DFT results

1. ZrGeH3 (Cmcm): PET-OMat-S (machine-learned potential) volume 10 Å³/atom
2. SnGeS2Se2, sheet: LDA calculated band gap 0.4 eV
3. FeNi2Pb2 (No. 62): PBE lattice constant a 7.356 Å, lattice constant b 5.337 Å, lattice constant c 8.728 Å
4. Fe2NiRu (No. 10): PBE calculated band gap 0.0 eV
5. AsGa6N5 (No. 157): PBE lattice constant a 5.816 Å, lattice constant c 5.460 Å, density 5.848 g/cm³, mean distance to the nearest neighbour 2.016 Å, shortest distance from N to its first shell of neighbours 1.956 Å, longest distance from N to its first shell of neighbours 2.069 Å
6. Ge2MgO5Sn (No. 156): rev-vdW-DF2 volume 15 Å³/atom
7. MgZn4O5 (I-4m2): PBE calculated smallest direct gap 1.024 eV; vs lab value: Zn0.8Mg0.2O (alloy, Fm-3m): smallest direct gap = 4.73 eV (film, abstract says band gap)
8. Ba2Br2O (No. 65): MACE-MPA-0+D3(BJ) (machine-learned potential) formation energy -2.5 eV/atom